Simulation summary

ZnO (P42/mmc)
functional: r²SCAN+rVV10
theoretical electronic band gap: 0.00 eV
measured: ZnO (phase not stated): band gap 3.37 eV (bulk literature value)

Al₂N₃Y (Cmc2₁)
functional: GGA-PBE
theoretical electronic band gap: 2.31 eV

ordered Ta₀.₅Nb₀.₅C (P6̄), biaxially strained by +0.8% in the (0001) plane
functional: r²SCAN
theoretical electronic band gap: 0.00 eV

ZrTaC2 (Pmm2), +1% biaxial strain in the (010) plane
functional: WC
theoretical electronic band gap: 0.00 eV

BaSrMn2O6 (P4/mmm)
functional: GGA-PBEsol
remark: not the ground state
theoretical electronic band gap: 0.00 eV

cubic CaF₂, +4.5% [001]/[110] shear strain
functional: GW (G0W0 from PBE)
theoretical electronic band gap: 10.62 eV
measured: unstrained CaF2 (Fm-3m): band gap 12.0 eV (approximate value)

TiSiC2 (P-4m2)
functional: B3LYP
theoretical electronic band gap: 2.00 eV

MoSeTe (P6₃mc), pressurized to 2 GPa
functional: HSE06@PBE
theoretical electronic band gap: 0.91 eV

AlC₃Hf₂W₂ (P3̄m1), biaxially strained by +1.5% in the (0001) plane
functional: GGA-PBE
theoretical electronic band gap: 0.00 eV

cubic diamond (C)
functional: PBEsol0
theoretical electronic band gap: 5.98 eV
measured: band gap 5.6 eV (diamond, 300 K)

HfSiC2 (P3m1)
functional: GW (G0W0 from PBE)
theoretical electronic band gap: 1.58 eV

MoPdSi2 (P21)
functional: GGA-PBEsol
theoretical electronic band gap: 0.00 eV

ordered Si₀.₅Ge₀.₅ (P6̄m2)
functional: GW (G0W0 from PBE)
theoretical electronic band gap: 0.81 eV
measured: Si0.5Ge0.5 (alloy, amorphous): optical gap 1.45 eV (film, hydrogenated a-Si,Ge:H, about 50 at.% Ge, glow discharge, Tauc plot)

TiO2 (P3121)
functional: HSEsol
theoretical electronic band gap: 4.83 eV
measured: TiO2 (phase not stated): band gap 3.03 eV (300 K)

C₃Ge₂Si₃Sn₂ (R3m)
functional: optB88-vdW
theoretical electronic band gap: 0.00 eV

HNa (Fm3̄m)
functional: GW (G0W0 from PBE)
theoretical electronic band gap: 6.07 eV

Co₂GeNi₂Si (P6̄m2), pressurized to 4 GPa
functional: r²SCAN
theoretical electronic band gap: 0.00 eV

ILaO (P4/nmm)
functional: HSE06@PBE
theoretical electronic band gap: 5.13 eV
measured: optical gap 4.82 eV (powder, diffuse reflectance edge)

ordered Sn₀.₅Ge₀.₅O₂ (I4̄m2)
functional: GW (G0W0 from PBE)
theoretical electronic band gap: 2.56 eV

GaN₃ScY (Cm), biaxially strained by +1.5% in the (001) plane
functional: vdW-DF-cx
theoretical electronic band gap: 0.68 eV

IMgScTe₂ (I4̄m2)
functional: LAK
theoretical electronic band gap: 1.45 eV

O₆RuSr₂Ti (P4/mmm), pressurized to 8 GPa
functional: LAK
theoretical electronic band gap: 0.00 eV

BFeHf (P6̄2m)
functional: GGA-PBE
theoretical electronic band gap: 0.00 eV

AlN₂Y (P3m1)
functional: GW (G0W0 from PBEsol)
theoretical electronic band gap: 2.73 eV